Simulation summary

| Formula | Symmetry | System | measured | Method | Remark | Calculated band gap Eg [eV] |
|---|---|---|---|---|---|---|
| monoclinic cesium rubidium chloride (CsRb3Cl8) | Cm, monoclinic | on the lattice of CsRb3Br8 | - | HSE06 | - | 3.49 |
| chalcopyrite MgGeP2 | - | +1% biaxial strain in the (100) plane | unstrained MgGeP2 (sphalerite, F-43m): band gap 2.0 eV | HISS+SOC | - | 2.42 |
| Ti2V3 | Fmmm | - | - | HSE06 | - | 0.00 |
| tetragonal B2AsSb | P-4m2, tetragonal | +1.5% shear strain between [100] and [001] | - | GW (G0W0@HSE06) | - | 1.48 |
| Ni2Te | Cmcm | +1% biaxial strain in the (010) plane | - | HSE12 | - | 0.00 |
| Zr2TiHfO8 | C222 | on the lattice of Zr2TiGeO8 | - | r2SCAN0 | - | 5.91 |
| orthorhombic Li2Cu3Ni3 intermetallic | Fmmm, orthorhombic | - | - | HSE06 | - | 0.00 |
| ZnO | P3m1 | -1.2% biaxial strain in the (0001) plane | unstrained ZnO (phase not stated): band gap 3.2 eV (near room temperature) | PBEsol | - | 0.63 |
| SrCa2Cd3Se6 | C2 | - | - | N12-SX | - | 2.06 |
| monoclinic Ag2AuTeSe3Br | Cm, monoclinic | - | - | PBEsol | - | 0.25 |
| rhombohedral RuCuAl2 intermetallic | R3m, rhombohedral | - | - | optB86b-vdW | - | 0.00 |
| InAl4PAs4 | R3m | +2% biaxial strain in the (0001) plane | - | HSE06 | - | 1.70 |
| ZnPbF6 | R-3 | +2% uniaxial strain along [1-100] | - | HSE06 | - | 4.14 |
| tetragonal silver indium telluride (AgInTe2) | I-42d, tetragonal | -1.6% biaxial strain in the (100) plane | unstrained AgInTe2 (I-42d): band gap 1.03 eV | HSE06 | - | 0.99 |
| LiSc2In | Cmcm | - | - | PBEsol | - | 0.00 |
| hexagonal Ti4InGeN2 | P-6m2, hexagonal | - | - | LDA | - | 0.00 |
| rhombohedral SrCO3 | R3m, rhombohedral | -2.25% biaxial strain in the (11-20) plane, other dimensions held | - | DD-r2SCANH | - | 8.38 |
| tetragonal hafnium zirconium rhodium arsenide (HfZrRh2As2) | P-4m2, tetragonal | - | - | revPBE0 | - | 2.14 |
| rhombohedral barium bismuth oxide (Ba3Bi2O8) | R-3m, rhombohedral | - | - | DSH+SOC | - | 4.34 |
| orthorhombic NbRu2Mo3 intermetallic | Amm2, orthorhombic | - | - | LDA | - | 0.00 |
| CdPt2Si2 | C2/m | - | - | r2SCAN-L | - | 0.00 |
| cubic LaZnCu4 intermetallic | F-43m, cubic | - | - | HSE06 | - | 0.00 |
| tetragonal sodium cobalt oxide (NaCoO2) | P4/nmm, tetragonal | - | - | HISS | not the ground state | 3.58 |
| hexagonal strontium telluride (SrTe) | P63/mmc, hexagonal | +2.4% uniaxial strain along [11-20] | unstrained SrTe (Fm-3m): smallest direct gap 3.6 eV (optical spectroscopy) | r²SCAN | - | 2.20 |
| tetragonal barium cobalt gold nitride (Ba2CoAuN) | P4/mmm, tetragonal | at 4.5 GPa | - | r2SCAN+rVV10 | - | 0.00 |
| trigonal strontium zirconium vanadium oxide (SrZrV2O8) | P-3m1, trigonal | - | - | PBEsol | - | 3.02 |
| CuAu-ordered CuAlSe2 | - | +1.6% uniaxial strain along [110], other dimensions held | unstrained CuAlSe2 (I-42d): band gap 2.67 eV (295 K) | TASK | - | 2.45 |
| Y2SSe2 | R-3m | on the lattice of Bi2SSe2 | - | DD-RSH-CAM | - | 2.95 |
| orthorhombic Rh2Sn3Pb intermetallic | Fmm2, orthorhombic | - | - | r2SCAN-L | - | 0.00 |
| trigonal BaSr3Al8 intermetallic | P3m1, trigonal | on the lattice of BaCa3Al8 | - | HSE06 | - | 0.00 |
| YAlCO | R-3m | - | - | HSEsol | - | 1.26 |
| zinc-blende BP | F-43m | +4.5% shear strain between [110] and [001] | unstrained BP (F-43m): band gap 2.0 eV (300 K) | PBEsol | - | 0.78 |